Calculations on TiRhPt₄ (space group C2/m, No. 12) with r²SCAN yield an atomic volume of 14.9 A^3/atom. With r²SCAN, we obtain for ScPO₄·2H₂O (space group P2₁/c, No. 14) an atomic volume of 10.4 A^3/atom. When ScPO4·2H2O (P21/c) is measured, the volume is 10.27 Å³/atom (293 K, diffraction).